Computed values

Task: estimate the r²SCAN result for AlGaScN₃ [P3m1, no. 156].
Answer: calculated minimum direct energy gap 3.056 eV

Task: estimate the LDA result for Sc2Al3B3N8 [Pm].
Answer: calculated minimum direct energy gap 2.069 eV

Q: What does PBEsol give for AlInN₂ [P3m1, no. 156] (uniaxial [0001] strain of -4.5%, laterally clamped)?
A: The mean NN distance is 1.922 Å, the d_min(N–first shell) is 1.831 Å and the distance from nitrogen to the furthest atom in its first coordination sphere is 2.127 Å.

Task: estimate the HSEsol result for Ga₂O₃ [R3m, no. 160] (in the Al₂O₃ lattice).
Answer: calculated Eg 4.89 eV
In the lab, unstrained Ga2O3 (β, monoclinic) shows a band gap of 4.6 eV (direct, approximate).

Task: estimate the MEAM (force field) result for bcc Fe.
Answer: Voigt–Reuss–Hill shear modulus 86.21 GPa, Young's modulus (Voigt–Reuss–Hill average) 221.9 GPa, C11 242.3 GPa, C12 139.0 GPa and C44 121.5 GPa
Experiment gives it a shear modulus of 82 GPa (polycrystal, electrolytic), a Young's modulus of 205 GPa (polycrystal, mean of compiled measurements), a C11 of 234 GPa (single crystal, 300 K), a C12 of 141 GPa (α, bcc, single crystal, 298 K) and a C44 of 116 GPa (α, 298 K).

Q: What does PBEsol give for C15 NbCo2 [Fd-3m] (+2% biaxial strain in the (001) plane)?
A: The atomic volume is 12.5 Å³/atom.
Experiment gives unstrained NbCo2 (Fd-3m) a volume of 12.95 Å³/atom (diffraction).

Q: What does PBEsol+D3(BJ) give for SnCaO₂ [P4mm, no. 99] (in the PbSnO₂ lattice) (remark: without LO-TO splitting)?
A: The highest Γ-point phonon frequency is 485 cm^-1.

Q: What does SevenNet-l3i5 (machine-learned potential) give for Mo₂Hf₃N₅ [Immm, no. 71]?
A: The Voigt–Reuss–Hill shear modulus is 66.41 GPa, the Young's modulus (Voigt–Reuss–Hill average) is 182.6 GPa, the Poisson's ratio from the Hill-averaged bulk and shear moduli is 0.375, the isotropic aggregate VP is 5.318 km s⁻¹, the speed of sound (shear waves, polycrystal) is 2.377 km s⁻¹ and the θD^el is 356.2 K.

Task: estimate the PBE result for SnCd₃Pt₃Sb [Pm, no. 6] (under biaxial strain of +2% in the (100) plane).
Answer: atomic volume 21.7 Å³/atom

Q: What does PET-OMat-S (machine-learned potential) give for Cu₃Co₃FeNb [P4̄m2, no. 115] (uniaxial strain ε = -3.6% along [001])?
A: The E(ε) − E(0) is 5.760 meV atom⁻¹ and the tension-positive uniaxial stress is -4.163 GPa.

Task: estimate the vdW-DF result for Ir₃RhO₈ [Cmmm, no. 65].
Answer: θD^el 465.4 K

Task: estimate the PBE result for TiSiO₄ [P6₃, no. 173] (pressure: 12 GPa).
Answer: atomic volume 14.9 Å³/atom

Task: estimate the SevenNet-0+D3(BJ) (machine-learned potential) result for zinc-blende GaSb [F-43m].
Answer: atomic volume 28.8 Å³/atom

Q: What does PBE give for BiScO3 [R3m]?
A: The ρ is 6.624 g/cm^3, the mean NN distance is 2.067 Å, the unit cell dimension a is 5.892 Å, the length of lattice vector c is 7.554 Å and the ⟨d⟩ from the Sc site to its 6 NNs is 2.142 Å.

Task: estimate the GW (G0W0 from PBE) result for AlYO₃ [Imma, no. 74].
Answer: calculated Eg 6.37 eV

Q: What does PBEsol give for GeSiN2O [Cm] (-1.5% biaxial strain in the (001) plane, other dimensions held)?
A: The E(ε) − E(0) is 5.330 meV atom⁻¹ and the average of the two in-plane principal stresses (tension taken as positive) is -4.077 GPa.

Q: What does PBEsol give for Se2MoO9 [Cmmm] (remark: doubtful)?
A: The DOS within ~0.4 eV of EF is 0.269 states/eV per atom.

Q: What does PBEsol give for MoVN₂ [P6̄m2, no. 187] (under biaxial strain of -1% in the (0001) plane)?
A: The atomic volume is 9.0 Å³/atom.

Q: What does PBE give for NbZrHf₂N₄ [P3m1, no. 156] (pressure: 5 GPa)?
A: The DOS within ~0.2 eV of EF is 0.471 states/eV per atom.

Q: What does optB88-vdW give for SnGe₂Si₃N₈ [Pm, no. 6] (under biaxial strain of -2.4% in the (010) plane)?
A: The calculated Eg is 2.47 eV.

Task: estimate the PBE result for TiNbGe₂ [Cmmm, no. 65].
Answer: atomic volume 16.6 Å³/atom

Task: estimate the PBEsol result for GeSi₇ [Pmm2, no. 25] (pressure: 2 GPa).
Answer: atomic volume 19.9 Å³/atom

Task: estimate the PBE result for elpasolite Cs2LiLaCl6 [Fm-3m].
Answer: atomic volume 31.9 Å³/atom

Q: What does HSE06 give for Sr2RuTaO6 [P4/mmm]?
A: The maximum site-projected spin moment is 0.822 μ_B.

Q: What does PBE+D3(BJ) give for AsScSeTe₂ [R3m, no. 160]?
A: The ρ is 5.903 g/cm^3, the mean NN distance is 2.777 Å, the unit cell dimension a is 3.957 Å, the length of lattice vector c is 28.26 Å and the ⟨d⟩ from the Sc site to its 6 NNs is 2.803 Å.

Task: estimate the PBEsol result for hcp Ni [P6₃/mmc, no. 194] (ferromagnetic order).
Answer: unit cell dimension a 2.447 Å, length of lattice vector c 4.014 Å, ρ 9.367 g/cm^3 and mean NN distance 2.447 Å
In experiments on Ni (fcc, Fm-3m), the density is 8.908 g/cm³. In experiments on Ni (α, hcp, P63/mmc), a = 2.5, c = 4.09 Å.

Q: What does PBEsol give for BiRuO3 [R3c] (-1.5% uniaxial strain along [0001])?
A: The unit cell dimension a is 5.756 Å, the length of lattice vector c is 12.23 Å, the ρ is 10.17 g/cm^3, the mean NN distance is 2.097 Å, the d_min(O–first shell) is 2.032 Å and the distance from oxygen to the furthest atom in its first coordination sphere is 2.053 Å.

Q: What does LDA give for NiZr₆Te₂ [P6̄2m, no. 189] (under biaxial strain of +2.4% in the (0001) plane)?
A: The DOS within ~0.2 eV of EF is 0.687 states/eV per atom.

Task: estimate the MACE-MPA-0 (machine-learned potential) result for SiGe [P3m1, no. 156].
Answer: lowest optical phonon frequency at Γ (imaginary shown as negative) 63.07 cm^-1

Q: What does rev-vdW-DF2 give for GeSe [P6₃/mmc, no. 194]?
A: The speed of sound (shear waves, polycrystal) is 2.377 km s⁻¹ and the θD^el is 277.1 K.

Task: estimate the PBE result for GeSi₆C₇ [I4̄m2, no. 119] (under biaxial strain of -1% in the (100) plane).
Answer: length of lattice vector c 30.55 Å, ρ 3.660 g/cm^3, mean NN distance 1.890 Å, d_min(Ge–first shell) 1.951 Å, distance from germanium to the furthest atom in its first coordination sphere 1.959 Å and relative change in the (100) interplanar spacing 0.314 %

Q: What does PBEsol+U give for CaPbTi2O6 [P4/mmm] (at 2 GPa)?
A: The atomic volume is 11.8 Å³/atom.